DFT results

compound & space group & case & experiment & theory & remark & result \\
\hline
NaCl-type SnSb & - & - & volume = 28.79 Å³/atom (diffraction) & DFT (LDA) & - & volume 28.0 Å3/atom \\
Ag3Cu3Sn2 & Pm & - & - & PW91 & - & density of states within about 0.2 eV of the Fermi energy 0.251 states/eV per atom \\
InGaN2 & Cm & -4.5% uniaxial strain along [001] & - & DFT-PBEsol & - & unit-cell parameter a 12.29 Å; cell length b 3.408 Å; c-axis lattice parameter 5.578 Å; D$_{calc}$ 6.748 g/cm3; average nearest-neighbor distance 1.987 Å; minimum distance from In to its nearest neighbors 2.096 Å \\
zincblende TiC & - & - & - & DFT-PBEsol & without LO-TO splitting & ω$_{max}$(Γ) 562 cm^-1 \\
ordered Sc$_{0.75}$Al$_{0.25}$N & Pm$\bar{3}$m, no. 221 & - & - & DFT (LDA) & - & volume 10.4 Å3/atom \\
Ti$_{2}$ZrN$_{3}$ & I4/mmm, no. 139 & +1% biaxial strain in the (001) plane & - & DFT-PBEsol & - & density of states within about 0.2 eV of the Fermi energy 0.388 states/eV per atom; energy difference ΔE with respect to the unstrained lattice 4.128 meV atom⁻¹; average in-plane stress (tensile positive) 6.307 GPa \\
SnSrAu$_{2}$O$_{4}$ & P$\bar{3}$m1, no. 164 & +2.4% biaxial strain in the (10-10) plane & - & SevenNet-l3i5 (machine-learned potential) & - & energy difference ΔE with respect to the unstrained lattice 7.983 meV atom⁻¹; average in-plane stress (tensile positive) 2.939 GPa \\
PtS$_{2}$ & - & two-dimensional structure, on the lattice of PtSe2 & - & hybrid DFT (HSE06) & - & electron affinity (EA) 4.63 eV \\
SiGe$_{2}$N$_{4}$ & I$\bar{4}$2d, no. 122 & - & - & DFT-PBEsol & without LO-TO splitting & ω$_{max}$(Γ) 893 cm^-1 \\
Sn$_{2}$Ge$_{2}$SSe$_{3}$ & Pm, no. 6 & -3% biaxial strain in the (001) plane & - & r²SCAN+rVV10 & - & maximum first-shell Se–neighbour separation r$_{max}$ 2.773 Å; (001) out-of-plane strain 1.521 % \\
GaAlP2 & P-4m2 & - & - & DFT (LDA) & - & volume 20.1 Å3/atom \\
hcp Ag & P6$_{3}$/mmc, no. 194 & -2.4% biaxial strain in the (0001) plane & - & DFT (r2SCAN) & - & density of states within about 0.2 eV of the Fermi energy 0.265 states/eV per atom; avg. Fermi velocity v$_{F}$ 14.39 10⁵ m/s; average in-plane stress (tensile positive) -5.195 GPa \\